First-principles data

Calculations on orthorhombic Ti2PbO5 (space group Pmmn, No. 59) with DFT-r2SCAN yield a volume per atom of 13.7 Å3/atom.
With DFT-PBEsol, we obtain for monoclinic Tl3TeBr (space group C2/m, No. 12) (biaxial ε_∥ = -1.5%, (100) plane) a volume per atom of 34.2 Å3/atom.
Calculations on orthorhombic Sn2MgCaO6 (space group Imm2, No. 44) with DFT-PBEsol yield a volume per atom of 12.0 Å3/atom.
With WC, we obtain for cubic In2NiRh (space group Fm-3m, No. 225) a volume per atom of 15.8 Å3/atom.
With DFT-PBEsol, we obtain for hexagonal AgF2H (space group P63/mmc, No. 194) a volume per atom of 13.8 Å3/atom.
Calculations on orthorhombic InAgSeS (space group I212121, No. 24) with PET-OMat-S (machine-learned potential) yield a volume per atom of 27.0 Å3/atom.
Calculations on NiAs-type MgSe (biaxial ε_∥ = +1.5%, (0001) plane) with DFT-HSE06 yield a volume per atom of 20.9 Å3/atom.
Calculations on Cu2Al5 (space group C2/m) with DFT-HSE06 yield a volume per atom of 15.0 Å3/atom.
With PET-OMAD-S (machine-learned potential), we obtain for orthorhombic C2Si3 (space group Imm2, No. 44) a volume per atom of 12.0 Å3/atom.
Calculations on monoclinic KSeO2F (space group P21/m, No. 11) (+0.8% uniaxial strain parallel to [100]) with DFT-HSE06 yield a volume per atom of 19.5 Å3/atom.
Calculations on tetragonal AlIn2NSb2 (space group I-4m2, No. 119) with rSCAN yield a volume per atom of 25.7 Å3/atom.
Calculations on trigonal RuInAgH6 (space group P312, No. 149) with DFT (LDA) yield a volume per atom of 9.5 Å3/atom.
Calculations on α-SnS (space group Pnma, No. 62) with DFT-r2SCAN yield a volume per atom of 25.5 Å3/atom. Experiment gives it a volume of 24.54 Å³/atom (diffraction).
Calculations on rhombohedral ScRbTe2 (space group R-3m, No. 166) (+0.5% uniaxial strain parallel to [1-100]) with DFT-PBEsol yield a volume per atom of 32.9 Å3/atom.
Calculations on tetragonal CuMoNb2 (space group P4/mmm, No. 123) with AM05 yield a volume per atom of 15.6 Å3/atom.
With DFT (LDA), we obtain for trigonal CdSe (space group P3121, No. 152) a volume per atom of 23.4 Å3/atom. In experiments on CdSe (P63mc), the volume is 28.05 Å³/atom (diffraction).
With optB88-vdW, we obtain for rhombohedral LaKTe2 (space group R-3m, No. 166) a volume per atom of 38.5 Å3/atom. In experiments on LaKTe2 (R-3m), the volume is 38.36 Å³/atom (diffraction).
With DFT-HSE06, we obtain for monoclinic SnZnCu2S2Se2 (space group C2, No. 5) a volume per atom of 21.8 Å3/atom.
With DFT-PBEsol, we obtain for trigonal Sn2GeSi9 (space group P3m1, No. 156) (-1.2% uniaxial strain parallel to [0001]) a volume per atom of 22.1 Å3/atom.
Calculations on tetragonal LiRbSe (space group P4/nmm, No. 129) with DFT-r2SCAN yield a volume per atom of 26.6 Å3/atom.
Calculations on 3R-InAgO2 (+1% uniaxial strain parallel to [11-20]) with DFT-PBEsol yield a volume per atom of 14.6 Å3/atom. As measured, unstrained InAgO2 (R-3m) has a volume of 14.63 Å³/atom (diffraction).
With rev-vdW-DF2, we obtain for monoclinic SnAu (space group P21/m, No. 11) a volume per atom of 22.3 Å3/atom. Experiment gives SnAu (P63/mmc) a volume of 22.35 Å³/atom (diffraction).
With DFT-r2SCAN, we obtain for Mg5CdPt4Au2 (space group I4/mmm) (at 5 GPa) a volume per atom of 15.8 Å3/atom.
Calculations on rock-salt NbC (biaxial ε_∥ = +2%, (110) plane) with PET-OMAD-S (machine-learned potential) yield a volume per atom of 11.3 Å3/atom. Experimentally, unstrained NbC (Fm-3m) has a volume of 11.16 Å³/atom (diffraction).
With r²SCAN+D3(BJ)-ATM, we obtain for orthorhombic Ba2GeO4 (space group Ama2, No. 40) a volume per atom of 17.8 Å3/atom.
With DFT-PBEsol, we obtain for HfPdZn2 (space group P4/mmm) a volume per atom of 15.9 Å3/atom.
Calculations on trigonal In2CuPd (space group P-3m1, No. 164) with MACE-MPA-0 (machine-learned potential) yield a volume per atom of 20.2 Å3/atom.
With DFT-PBEsol, we obtain for triclinic PbMgLi2Se3S (space group P1, No. 1) a volume per atom of 25.1 Å3/atom.
With GFN1-xTB (tight binding), we obtain for anatase TiO2 (space group I41/amd, No. 141) (biaxial ε_∥ = -0.8%, (001) plane) a volume per atom of 10.1 Å3/atom. Experiment gives unstrained TiO2 (I41/amd) a volume of 11.37 Å³/atom (298 K, diffraction).
Calculations on monoclinic Pb2SnCa3Te6 (space group C2/m, No. 12) with DFT-PBEsol yield a volume per atom of 32.1 Å3/atom.
Calculations on MnP-type NiSi (space group Pnma) (-2% uniaxial strain along [001]) with AM05 yield a volume per atom of 11.6 Å3/atom. In experiments on unstrained NiSi (Pnma), the volume is 12.09 Å³/atom (diffraction).
Calculations on Mg2Zn2S3Te (space group Amm2) (-2.4% uniaxial strain along [010]) with DFT-PBEsol yield a volume per atom of 22.8 Å3/atom.